Simulation summary

GW (G0W0@r2SCAN) predicts that Ba3ScRhO6 (R-3c, rhombohedral) has a computed lowest direct bandgap of 4.10 eV, a QP renormalization factor Z_VBM of 0.75, a quasi-particle pole strength at the conduction band bottom of 0.78, a computed band gap with SOC of 4.03 eV and a computed smallest same-k valence-to-conduction gap with SOC of 4.09 eV.
DFT-HSE06 predicts that HgNiOsO6 (P312, trigonal) has a computed lowest direct bandgap of 1.19 eV.
DFT-HSE06 predicts that Sr2(CN2)BrCl (Cm) has a computed lowest direct bandgap of 5.80 eV and a computed band gap with SOC of 5.35 eV.
DFT-HSE06 gives celestine (SrSO4) (Pnma) a computed lowest direct bandgap of 8.17 eV and a computed band gap with SOC of 8.09 eV.
DFT-HSE06 gives Bi3O2S3 (I4/mmm, tetragonal) a computed lowest direct bandgap of 0.84 eV, a computed band gap with SOC of 0.38 eV and a computed smallest same-k valence-to-conduction gap with SOC of 0.38 eV.
DFT-HSE06 predicts that CsTlSnBr6 (P312, trigonal) has a computed lowest direct bandgap of 2.75 eV, a computed band gap with SOC of 2.51 eV and a computed smallest same-k valence-to-conduction gap with SOC of 2.69 eV.
DFT-HSE06 gives CaSiN2 (calcium silicon nitride) (Cmce, orthorhombic) a computed lowest direct bandgap of 3.42 eV and a computed band gap with SOC of 3.42 eV. Experimentally, CaSiN2 (orthorhombic, Pbca) has an optical gap of 4.16 eV (powder, diffuse reflection spectrum).
DFT-HSE06 gives K2AgFeF6 (R-3, rhombohedral) a computed lowest direct bandgap of 3.56 eV.
GW (G0W0@r2SCAN) predicts that AgZn2AlTe4 (I-42m, tetragonal) has a computed lowest direct bandgap of 2.33 eV, a QP renormalization factor Z_VBM of 0.78, a quasi-particle pole strength at the conduction band bottom of 0.80, a computed band gap with SOC of 2.12 eV and a computed smallest same-k valence-to-conduction gap with SOC of 2.12 eV.
DFT-HSE06 gives YOsH5 (Cmcm, orthorhombic) a computed lowest direct bandgap of 2.62 eV, a computed band gap with SOC of 2.39 eV and a computed smallest same-k valence-to-conduction gap with SOC of 2.51 eV.
DFT-HSE06 predicts that Mg4ReN5 (I4, tetragonal) has a computed lowest direct bandgap of 2.34 eV, a computed band gap with SOC of 2.16 eV and a computed smallest same-k valence-to-conduction gap with SOC of 2.23 eV.
DFT-HSE06 gives KHIBr (Pm, monoclinic) a computed lowest direct bandgap of 4.94 eV, a computed band gap with SOC of 4.62 eV and a computed smallest same-k valence-to-conduction gap with SOC of 4.64 eV.
DFT-HSE06 gives P4ON6 (Pnnm, orthorhombic) a computed lowest direct bandgap of 6.34 eV and a computed band gap with SOC of 6.01 eV.
DFT-HSE06 predicts that C11H18Cl3N2NbO2 (P-1) has a computed lowest direct bandgap of 2.29 eV and a computed band gap with SOC of 2.27 eV.
DFT-HSE06 predicts that K2TlBr3 (Immm, orthorhombic) has a computed lowest direct bandgap of 4.47 eV, a computed band gap with SOC of 3.97 eV and a computed smallest same-k valence-to-conduction gap with SOC of 4.00 eV.
DFT-r2SCAN predicts that Sr3La(CN2)2F5 (Cm, monoclinic) has a computed lowest direct bandgap of 4.40 eV.
DFT-r2SCAN gives GdH3 (gadolinium trihydride) (P6_3/mmc, hexagonal) a computed lowest direct bandgap of 0.37 eV. Experimentally, GdH3 (P-3c1) has an optical gap of 2.55 eV (at an unstated temperature, by optical transmission, on a film).
r2SCAN+rVV10 gives Cs2Sr2BiSb (P4mm) a computed lowest direct bandgap of 1.54 eV and a computed band gap with SOC of 1.18 eV.
DFT-HSE06 predicts that ternary skutterudite Ge3Ir2S3 (R-3, rhombohedral) has a computed lowest direct bandgap of 1.84 eV, a computed band gap with SOC of 1.59 eV and a computed smallest same-k valence-to-conduction gap with SOC of 1.84 eV.
DFT-HSE06 predicts that C16H17BrN2O4 (P-1) has a computed lowest direct bandgap of 3.34 eV and a computed band gap with SOC of 3.31 eV.
DFT-HSE06 gives C17H10Br2F2N6 (P2_1/m, monoclinic) a computed lowest direct bandgap of 3.60 eV and a computed band gap with SOC of 3.56 eV.
DFT-HSE06 predicts that Li2V(AsO4)(CO3) (P2_1/m, monoclinic) has a computed lowest direct bandgap of 3.37 eV.
DFT-HSE06 gives PtSnP (P2_1/c, monoclinic) a computed lowest direct bandgap of 0.71 eV, a computed band gap with SOC of 0.16 eV and a computed smallest same-k valence-to-conduction gap with SOC of 0.68 eV.
DFT-HSE06 predicts that TiRuO4 (Cmmm, orthorhombic) has a computed lowest direct bandgap of 1.80 eV.
DFT-r2SCAN gives SrAlSbO5 (C2/c, monoclinic) a computed lowest direct bandgap of 3.75 eV and a computed band gap with SOC of 3.66 eV.
r2SCAN+rVV10 gives As2Se3 (arsenic triselenide) (P-1, triclinic) a computed lowest direct bandgap of 1.70 eV. In experiments on As2Se3 (phase not stated), the smallest direct gap is 2.2 eV (single crystal, optical absorption and photoconduction).
DFT-HSE06 predicts that (NF4)(BF4) (Pbcm) has a computed lowest direct bandgap of 7.12 eV and a computed band gap with SOC of 7.07 eV.
DFT-HSE06 predicts that C6H6CdINO3 (P-1, triclinic) has a computed lowest direct bandgap of 4.31 eV, a computed band gap with SOC of 4.12 eV and a computed smallest same-k valence-to-conduction gap with SOC of 4.16 eV.
DFT-HSE06 gives InNb4Te8 (Imm2, orthorhombic) a computed lowest direct bandgap of 0.64 eV.
DFT-HSE06 predicts that MgZrNi2Bi2 (I-42d) has a computed lowest direct bandgap of 0.34 eV, a computed band gap with SOC of 0.31 eV and a computed smallest same-k valence-to-conduction gap with SOC of 0.32 eV.
DFT-HSE06 gives antiperovskite Li3OBr (Pm-3m) a computed lowest direct bandgap of 5.88 eV and a computed band gap with SOC of 5.86 eV.
DFT-HSE06 gives Cd(C4H3N2Cl)2(SCN)2 (P-1, triclinic) a computed lowest direct bandgap of 3.49 eV and a computed band gap with SOC of 3.49 eV.